Calculated properties

Task: estimate the r2SCAN meta-GGA result for SrTiO₃ [Ima2].
Answer: magnetization M 0.0 μ_B/atom

Task: estimate the r2SCAN+rVV10 result for CsY₁₀O₁₀ [I4/mmm].
Answer: bulk modulus K 45 GPa

Q: What does a calculation of effective masses (r2SCAN on HSE06's structure, without spin-orbit coupling) give for Pb₂HfO₄ [P4₂/mbc]?
A: The energy separation to the next band at the valence band maximum is 0.10 eV.

Q: What does r2SCAN+rVV10 give for SrHo2Te4 [Pnma]?
A: The E_f is -1.8 eV atom⁻¹.

Q: What does r2SCAN meta-GGA give for Hf₃Mo₂Si₄ [P2₁2₁2₁]?
A: The shear modulus is 101 GPa and the E is 255 GPa.

Task: estimate the HSE06 hybrid DFT result for Ba₄Ce₃HfO₁₂ [R3̄c].
Answer: V/N 16 A^3/atom

Q: What does r2SCAN meta-GGA give for a (5 1 1)-oriented SnTe₂ surface [Pa3̄]?
A: The specific surface energy is 0.1 J m-2.

Task: estimate the the study of adsorption in HSE06+D4 (starting from r2SCAN's structures) result for a (101̄0)-oriented OsPd₁₁Au₄Sn₁₆ surface [P3̄m1].
Answer: H adsorption energy (HSE06+D4) -0.76 eV, S adsorption energy (HSE06+D4) -1.24 eV and HSE06-D4 adsorption energy of H relative to that of S 0.47 eV

Task: estimate the r2SCAN meta-GGA result for Sr2CeZrO6 [R3].
Answer: calculated bandgap 2.6 eV

Q: What does r2SCAN meta-GGA give for Sc₈C₂N₃ [C2/m]?
A: The ρ is 3.61 g/cc, the energy above the convex hull of competing phases is 23 meV atom⁻¹, the energy of cohesion is 6.01 eV atom⁻¹ and the N(EF) is 0.31 per eV per atom.

Q: What does r2SCAN+rVV10 give for Pb₂TeO₅ [C2/c]?
A: The ρ is 8.87 g/cc, the energy above the convex hull of competing phases is -31 meV atom⁻¹ and the energy of cohesion is 4.19 eV atom⁻¹.
Measurements on it find a density of 8.806 g/cm³ (ottoite, calculated from X-ray cell).

Q: What does r2SCAN meta-GGA give for Ni2O3 [R-3c]?
A: The V/N is 9 A^3/atom.

Task: estimate the r2SCAN meta-GGA result for KGd(CO₃)₂ [C2/c].
Answer: E_f -2.3 eV atom⁻¹

Q: What does r2SCAN meta-GGA give for Li₂ZnSi₂Te₂Se₄ [P1]?
A: The V/N is 26 A^3/atom.

Q: What does r2SCAN+rVV10 give for Li₄Bi₃SbSe₈ [P3m1]?
A: The V/N is 26 A^3/atom.

Q: What does PBE0 give for NaMn₂FeO₆ [Pnma]?
A: The calculated minimum direct band gap is 3.68 eV and the ρ is 4.72 g/cc.

Task: estimate the r2SCANh result for Zn₃Be₈GaTe₁₂ [P1] (non-spin-polarized).
Answer: ρ 5.26 g/cc

Task: estimate the r2SCAN+U result for MnF₂ [Pca2₁].
Answer: ρ 4.35 g/cc
When MnF2 (tetragonal, P42/mnm) is measured, the density is 3980 kg/m³ (298 K).

Task: estimate the r2SCAN meta-GGA result for a (3 3 1)-oriented half-Heusler NbCoSb surface.
Answer: specific surface energy 1.2 J m-2

Task: estimate the r2SCAN meta-GGA result for Nb₃₅ReN₁₈ [Cm].
Answer: ρ 8.46 g/cc, energy above the convex hull of competing phases 32 meV atom⁻¹, energy of cohesion 6.92 eV atom⁻¹ and N(EF) 0.39 per eV per atom

Q: What does HSE06 hybrid DFT give for Ca₃V₁₂O₂₉(BO₃) [P1] (remark: the magnetic order is undecided)?
A: The max. atomic moment is 1.48 μ_B.

Task: estimate the r2SCAN+rVV10 result for monoclinic InVO₄ [C2/m].
Answer: V/N 14 A^3/atom
As measured, InVO4 (Cmcm) has a volume of 13.53 Å³/atom (diffraction).

Task: estimate the HSE06 hybrid DFT result for In₄Al₂Si₃O₁₁ [P2₁2₁2].
Answer: magnetization M 0.0 μ_B/atom

Q: What does r2SCAN+rVV10 give for Bi₂S [P3̄m1]?
A: The V/N is 30 A^3/atom.